Simulation summary

Within PBE0, tetragonal Cs₃Sn₂I₇ (I4/mmm) is found to have a volume of 51.2 Å3/atom.
triclinic Sr₁₂Co₁₀O₂₇ (P1) was studied in r²SCAN+U, where its magnetic moment per atom equals 0.00 μ_B/atom.
cubic NbO (Pm3̄m) was studied in anisotropic Eliashberg theory in r²SCAN, where its anisotropic Eliashberg Tc (r2SCAN, with any spin-orbit correction) equals 3.2 K.
cubic EuCu₃O₄ (Pm3̄n) was studied in r²SCAN+U (remark: without scattering by electrons or spins; metallic, and in good metals electrons carry most of the heat; the lattice part leaves out scattering by electrons, so may be too high), where its a-axis lattice thermal conductivity κ_lat at 300 K (r2SCAN+U, phonon BTE) equals 5.33 W/mK, its lattice thermal conductivity along the b axis at 300 K (BTE, r2SCAN+U) equals 5.33 W/mK, its lattice thermal conductivity along the c axis at 300 K (BTE, r2SCAN+U) equals 5.33 W/mK, its lattice thermal conductivity along the most conductive direction at 300 K (BTE, r2SCAN+U) equals 5.33 W/mK and its directionally averaged isotopically pure lattice thermal conductivity κ_lat at 300 K from the Boltzmann transport equation with r²SCAN+U equals 5.37 W/mK.
kyanite-type Al2GeO5 (P-1) was studied in r2SCAN, where its calculated band gap Eg equals 4.86 eV.
Within r²SCAN+rVV10, triclinic YPdF₆ (P1̄) is found to have a modulus of elasticity in shear of 16 GPa and an elastic modulus (E) of 41 GPa.
monoclinic LaCoN₃ (P2₁/c) was studied in r2SCAN, where its volume equals 15.2 Å3/atom.
orthorhombic BaSrTa₂O₇ (Immm) was studied in HSE06, where its volume equals 14.4 Å3/atom. Experiment gives it a volume of 14.35 Å³/atom (diffraction).
Within r2SCAN, orthorhombic Cs₂RbAu₇ (Cmmm) is found to have a calculated band gap Eg of 0.00 eV.
Within r2SCAN, tetragonal Mn₄RuGa₅ (P4/m) is found to have a bulk elastic modulus of 108 GPa.
Within r2SCAN, L12 Cu₃Ag (Pm3̄m) is found to have a net transport spin polarization along the majority-spin direction of 0.00 %, a min. plasma freq. over all directions of 8.52 eV, a highest Drude plasma frequency along any direction of 8.52 eV, a ρλ product of 8.0 10⁻¹⁶ Ω m², a best-axis ρλ product of 8.0 10⁻¹⁶ Ω m² and a ρλ along the worst axis of 8.0 10⁻¹⁶ Ω m².
Within DD-r²SCANH with spin-orbit coupling, monoclinic KLiZnO₂ (C2/m) is found to have a calculated band gap Eg of 5.68 eV.
The (102) surface of Ga4GeAs2Te (I-42m) was studied in r²SCAN+rVV10, where its IP equals 5.01 eV.
Tl2SnO3 (Pnma) was studied in r²SCANh, where its volume equals 17.4 Å3/atom.
Within r2SCAN, monoclinic SrPrCuGaO₅ (Cc) (remark: 4f moments left out) is found to have a magnetic moment per atom of 0.00 μ_B/atom.
Within r2SCAN, a (011̄)-oriented triclinic K₃Se₅ surface (P1) is found to have a surface formation energy of 0.16 J m-2.